We ran DFT (r2SCAN) on β-TaON and found that its volume is 10.7 Å³ per atom. Measurements on it find a volume of 10.66 Å³/atom (diffraction).
We ran r²SCAN+U on monoclinic Na$_{4}$Co$_{2}$Ge$_{3}$O$_{10}$ (C2/m, monoclinic) and found that its volume is 10.7 Å³ per atom.
We ran DFT (r2SCAN) on monoclinic NaNbMo$_{2}$Se$_{3}$ (sodium niobium molybdenum selenide) (P2$_{1}$/m, monoclinic) and found that its volume is 22.0 Å³ per atom.
When hexagonal CsSnCl$_{3}$ (cesium tin chloride) (P6$_{3}$mc, hexagonal) is calculated with DFT-PBE, the volume is 40.6 Å³ per atom. In the lab, CsSnCl3 (Pm-3m) shows a volume of 33.35 Å³/atom (diffraction).
We ran DFT (r2SCAN) on orthorhombic CoB$_{2}$ (cobalt boride) (Pnma, orthorhombic) and found that its volume is 7.2 Å³ per atom.
When rhombohedral ScHf$_{2}$Nb$_{2}$N$_{4}$ (scandium hafnium niobium nitride) (R-3m, rhombohedral) is calculated with DFT (r2SCAN), the volume is 12.2 Å³ per atom.
When tetragonal LiTa$_{4}$C$_{5}$ (lithium tantalum carbide) (I4/m, tetragonal) is calculated with DFT (r2SCAN), the volume is 10.9 Å³ per atom.
We ran DFT-PBE on orthorhombic Sm$_{2}$SnS$_{5}$ (samarium tin sulfide) (Pbam, orthorhombic) and found that its volume is 21.9 Å³ per atom.
We ran DFT (r2SCAN) on alpha-PbSnF4 (P4/nmm) and found that its volume is 16.2 Å³ per atom.
When monoclinic Cd$_{2}$AsCl$_{2}$ (P2$_{1}$/c, monoclinic) is calculated with DFT (r2SCAN), the volume is 26.1 Å³ per atom. In the lab, it shows a volume of 25.63 Å³/atom (diffraction).
We ran DFT (r2SCAN) on BaLa2I8 (C2/m) and found that its volume is 40.8 Å³ per atom.
When PbFCl-type EuOCl is calculated with DFT-PBE, the volume is 18.2 Å³ per atom. Measurements on EuOCl (P4/nmm) find a volume of 17.54 Å³/atom (diffraction).
When PrNi2 (Fd-3m) is calculated with DFT-PBE, the volume is 16.7 Å³ per atom. Experiment gives it a volume of 16.10 Å³/atom (diffraction).
When KBrO3 (R3m) is calculated with r²SCAN+rVV10, the volume is 16.2 Å³ per atom. Experiment gives it a volume of 16.95 Å³/atom (diffraction).
When monoclinic Mn$_{3}$V$_{2}$SbO$_{12}$ (Cc, monoclinic) is calculated with r²SCAN+U, the volume is 10.5 Å³ per atom.
We ran HSE06+D3 on tetragonal AgGaGeTe$_{4}$ (I-4, tetragonal) and found that its volume is 29.2 Å³ per atom.